Computed values

Compound & Symmetry & System & Method & V/N [Å^3/atom] & experiment \\
\hline
B2 CoAl & - & - & r²SCAN & 11.3 & - \\
B2 TiRu & #221 & +3% biaxial strain in the (110) plane & r²SCAN & 14.9 & unstrained TiRu (Pm-3m): volume = 14.42 Å³/atom (diffraction) \\
AgAl$_{4}$ & #87 & - & r²SCAN & 16.4 & - \\
hcp Hf & - & - & rev-vdW-DF2 & 22.4 & volume = 22.35 Å³/atom (diffraction) \\
hexagonal TiB$_{2}$ & - & at 4.5 GPa & GGA-PBE & 8.4 & TiB2 (P6/mmm) at ambient pressure: volume = 8.59 Å³/atom (diffraction) \\
hcp Re & P63/mmc & - & GGA-PBEsol & 14.6 & volume = 14.71 Å³/atom (diffraction) \\
BN & #216 & - & r2SCAN+D3(BJ) & 5.8 & volume = 5.91 Å³/atom (diffraction) \\
CaTa$_{2}$O$_{6}$ & #162 & - & GGA-PBEsol & 13.2 & CaTa2O6 (Pnma): volume = 12.41 Å³/atom (diffraction) \\